DFT results

Crystal  Space group  Functional  Electronic contribution to the dielectric constant from r2SCAN  experimental value
rhombohedral ordered Rb0.5K0.5Br  R-3m  r2SCAN  2.47  -
cubic Cs2CuScBr6  Fm-3m  r2SCAN  4.22  -
B2O3  P1  r2SCAN  2.91  -
monoclinic Tl5Tm2Bi3Te10  C2/m  r2SCAN  13.16  -
KMgBr3  Pnma  r2SCAN  3.05  -
B4P2O11  C2  r2SCAN  1.99  -
orthorhombic SrThO3  Pnma  r2SCAN  3.84  -
monoclinic Ca5SnBr6  C2/m  r2SCAN  4.40  -
LuCuSe2  P3m1  r2SCAN  8.54  -
orthorhombic BaAl2O4  Imm2  r2SCAN  2.90  -
monoclinic Ga3PSe3  Pc  r2SCAN  7.65  -
orthorhombic CuZnGaS3  C2221  r2SCAN  6.64  -
rock-salt KF  -  r2SCAN  1.93  electronic permittivity 1.85
orthorhombic Cs2PtN2  Immm  r2SCAN  7.16  -
rhombohedral Cs3Au3As2  R-3m  r2SCAN  6.83  -
wurtzite ZnS  P63mc  r2SCAN  5.38  ZnS (phase not stated): electronic permittivity 5.13 (single crystal, square of refractive index extrapolated to long wavelength, prism refraction)
triclinic K2CS3·2H2O  P1  r2SCAN  2.92  -
monoclinic NaBeAsO4  Pc  r2SCAN  2.61  -
tetragonal Rb8(O2)Br6  I4/mmm  r2SCAN  2.31  -
cubic RbPaF6  Fm-3m  r2SCAN  1.66  -
orthorhombic KTaS3  Cmc21  r2SCAN  6.11  -
monoclinic NaCuO2  C2/m  r2SCAN  5.02  -
orthorhombic LiBeCl3  C2221  r2SCAN  2.52  -
orthorhombic MgSiN2  Pna21  r2SCAN  4.08  -
cubic ordered Ba0.25Sr0.75S  Pm-3m  r2SCAN  4.31  -
rhombohedral Be4OF6  R3  r2SCAN  2.05  -
Be3Sc2S6  P2/m  r2SCAN  6.46  -
La2GaAlO6  R-3  r2SCAN  4.48  -
CaTeO3  P21  r2SCAN  3.28  -
tetragonal Ag2CdGeS4  I-42m  r2SCAN  6.56  -
Föppl-structure Li2O2  -  r2SCAN  2.84  -
monoclinic NaSr2ReO6  P21/c  r2SCAN  3.92  -